{"compound": "Al6NiCo3Ti2", "space_group": "I4mm", "method": "DFT (PBEsol)", "remark": "without LO-TO splitting", "maximum zone-center phonon frequency (no LO-TO splitting) [cm⁻¹]": 385}
{"compound": "ZnSn2O2Cl2", "space_group": "C2/m", "method": "DFT-LDA", "electron band mass [m_0]": 0.44}
{"compound": "Zn3PdRh2", "space_group": "P4/mmm", "system": "at a pressure of 4 GPa", "method": "r2SCAN+D3(BJ)-ATM", "N(E) within ~0.2 eV of E_F [states/eV per atom]": 0.352}
{"compound": "NbTaS2", "space_group": "P-31m", "method": "optPBE-vdW", "average volume per atom [Å3/atom]": 15.8}
{"compound": "Na4CsH5", "space_group": "C2/m", "method": "DFT (PBEsol)", "average volume per atom [Å3/atom]": 18.0}
{"compound": "Al2Ag2La", "space_group": "I4/mmm", "method": "DFT (PBEsol)", "bulk modulus [GPa]": 84}
{"compound": "Mo2ZrSiC4", "space_group": "P3m1", "system": "(10-10) biaxial strain, ε = +0.5%", "method": "r2SCAN meta-GGA", "remark": "without LO-TO splitting", "maximum zone-center phonon frequency (no LO-TO splitting) [cm⁻¹]": 757}
{"compound": "Au2Y2Te", "space_group": "Amm2", "method": "r2SCAN-L", "average volume per atom [Å3/atom]": 26.8}
{"compound": "Ru2TaGe", "space_group": "Fm-3m", "method": "HSE06 hybrid DFT", "N(E) within ~0.2 eV of E_F [states/eV per atom]": 0.967, "Fermi velocity averaged over the Fermi surface [10⁵ m/s]": 2.663}
{"compound": "La2ZnO4", "space_group": "I4/mmm", "method": "DFT-LDA", "remark": "doubtful: it includes the strain energy of another functional's geometry", "formation energy [eV per atom]": -3.09}
{"compound": "AuF2", "space_group": "Cmce", "method": "HSE06+D3(BJ)", "calculated energy band gap [eV]": 0.00}
{"compound": "AlLiS2", "space_group": "P-4m2", "method": "DFT-LDA", "formation energy [eV per atom]": -1.42}
{"compound": "SbN9", "space_group": "R-3", "system": "at a pressure of 8 GPa", "method": "GW (G0W0@PBEsol)", "calculated minimum vertical band gap [eV]": 3.304}
{"compound": "ZnMgS2", "space_group": "I-42d", "system": "+2% axial strain in the [110] direction", "method": "MS1", "average volume per atom [Å3/atom]": 21.4}
{"compound": "MgLa2", "space_group": "I4/mmm", "method": "r2SCAN meta-GGA", "calculated energy band gap [eV]": 0.00}
{"compound": "PtNiBr6", "space_group": "R-3", "method": "DFT (PBEsol)", "remark": "not the ground state", "formation energy [eV per atom]": -0.39}
{"compound": "Ag3Sc2", "space_group": "I4/mmm", "method": "optB88-vdW", "remark": "doubtful: it includes the strain energy of another functional's geometry", "formation energy [eV per atom]": -0.31}
{"compound": "NaYAs2O7", "space_group": "C2", "method": "r2SCAN meta-GGA", "remark": "doubtful: two programs disagree under PBEsol", "distance from arsenic to the closest atom in its first coordination shell [Å]": 1.662}
{"compound": "Cs2Te5", "space_group": "C2/m", "method": "PET-OMat-S (machine-learned potential)", "formation energy [eV per atom]": -0.59}
{"compound": "AlCuS2", "space_group": "P63/mmc", "method": "evGW@r2SCAN", "calculated minimum vertical band gap [eV]": 2.825, "measured": "AlCuS2 (I-42d): band gap = 3.49 eV (300 K, optical)"}
{"compound": "half-Heusler GaPtTa", "method": "r2SCAN meta-GGA", "electron band mass [m_0]": 0.22}
{"compound": "CuPt2Mg3", "space_group": "P4/mmm", "method": "r2SCAN meta-GGA", "ρ [g/cm3]": 9.484, "average nearest-neighbor distance ⟨d_NN⟩ [Å]": 2.713, "a-axis length [Å]": 3.033, "length of lattice vector c [Å]": 10.02, "mean bond length between the Pt site and its 14 nearest neighbours [Å]": 2.898}
{"compound": "SnPdPtMg", "space_group": "F-43m", "method": "HSEsol", "average volume per atom [Å3/atom]": 16.3}
{"compound": "Al2GaAs3", "space_group": "C222", "method": "DFT-LDA", "bulk modulus [GPa]": 76}